DFT results

GFN1-xTB (tight binding) gives W3MoS3Se5 (P3m1) (-3% uniaxial strain along [11-20]) a volume of 17.9 Å³ per atom. r2SCAN meta-GGA predicts that Ti2NBr (P-6m2, no. 187) (biaxial ε_∥ = +2%, (0001) plane) has a theoretical band gap of 0.00 eV. r2SCAN meta-GGA gives tetragonal HfO2 a volume of 11.1 Å³ per atom. Experimentally, HfO2 (P21/c) has a volume of 11.53 Å³/atom (diffraction). rev-vdW-DF2 gives a nanosheet of Hf3S5Se (under an in-plane biaxial strain of +1.5%) a hole mass (harmonic mean over directions) of 0.260 m_e, an energy relative to the unstrained cell of 5.106 meV/atom and a mean in-plane stress, positive in tension of 1.381 N/m.